Simulation summary

Q: What does r2SCAN+rVV10 give for 3R-NbS2?
A: The net moment is 0.00 μB/atom.

Q: What does r2SCAN+rVV10 give for jeppeite (K2Ti6O13) [C2/m]?
A: The bulk modulus is 131 GPa.

Task: estimate the DFT-r2SCAN result for Ca3MnN3 [P63/m, No. 176].
Answer: volume 15.9 Å³/atom

Task: estimate the the learned potential PET-OMat (on structures that it relaxed and DFT didn't) result for LiNiAsO4 [Imma] (ion: Li, by: vacancy).
Answer: migration barrier for Li by vacancies, by a learned potential 0.30 eV and migration barrier for Li by vacancies in all three directions, by a learned potential 3.01 eV

Q: What does DFT-HSE06 give for NiCrF6 [I4/m]?
A: The computed least direct gap is 3.07 eV and the density is 3.49 g/cm³.

Q: What does DFT-r2SCAN give for Ba2La2Rh7 [P-3m1]?
A: The shear modulus is 19 GPa and the Young's modulus is 51 GPa.

Q: What does r2SCAN+U give for RbFeCl3 [C2/c, No. 15]?
A: The volume is 26.3 Å³/atom.

Task: estimate the DFT-r2SCAN result for LiBeSb [P63mc, No. 186].
Answer: shear modulus 50.6 GPa and Young's modulus 118 GPa

Task: estimate the DFT-r2SCAN result for Sc5CAs3 [P63/mcm, No. 193] (remark: the magnetic order is undecided).
Answer: net moment 0.05 μB/atom

Task: estimate the DFT-r2SCAN result for Li3AuSe2 [P42/mcm, No. 132].
Answer: energy of formation -1.07 eV/atom

Task: estimate the DFT-HSE06 result for Ag2SnBr6 [R-3, No. 148].
Answer: computed least direct gap 2.13 eV

Task: estimate the r2SCAN+U result for LiV2F5 [I41/amd, No. 141].
Answer: largest altermagnetic splitting 0.15 eV, mean altermagnetic splitting 0.028 eV and lead of the best altermagnetic order over the best other 0.0 meV per magnetic atom

Q: What does DFT-r2SCAN give for KTlO2 [R-3m, No. 166]?
A: The energy of formation is -1.18 eV/atom.

Task: estimate the HSEsol result for RbTlCl2 [Fm-3m, No. 225].
Answer: energy of formation -1.52 eV/atom

Task: estimate the DFT-r2SCAN result for K4Na5Rh2O9 [P-1, No. 2].
Answer: largest atomic moment 1.48 μB, magnetisation 0.00 T and lead of parallel spins over the best other order -5 meV per magnetic atom

Q: What does r2SCAN+rVV10 give for LuCr3Se6 [R-3, No. 148]?
A: The energy of formation is -1.11 eV/atom.

Q: What does DFT-r2SCAN give for Cs4CoS4 [P-421c, No. 114]?
A: The largest atomic moment is 2.74 μB, the magnetisation is 0.00 T and the lead of parallel spins over the best other order is -8 meV per magnetic atom.

Experiment gives BaO (Fm-3m) a formation enthalpy of -558 kJ/mol (298 K).
Q: What does DFT-r2SCAN give for BaO [R3m, No. 160]?
A: The energy of formation is -2.73 eV/atom.

Task: estimate the r2SCAN+U result for Ba3CoNb2O9 [P-3m1, No. 164].
Answer: density 6.45 g/cm³ and energy above competing phases -36 meV/atom

Q: What does r2SCAN+rVV10 give for elpasolite Cs2LiLaBr6 [Fm-3m, No. 225]?
A: The computed least direct gap is 4.45 eV.

Measurements on NbNiB (Cmcm) find a volume of 11.41 Å³/atom (diffraction).
Q: What does DFT-r2SCAN give for NbNiB [P-62m]?
A: The volume is 11.0 Å³/atom.

Task: estimate the r2SCAN+rVV10 result for TlBeF3 [P-62m].
Answer: energy of formation -2.88 eV/atom

Experiment gives SiS2 (Ibam) a formation enthalpy of -250.6 kJ/mol (298 K).
Q: What does HSE06+D3 give for SiS2 [I4122, No. 98]?
A: The energy of formation is -0.72 eV/atom.

Task: estimate the DFT-HSE06 result for SrIn2Se4 [Cccm, No. 66].
Answer: computed band gap 2.62 eV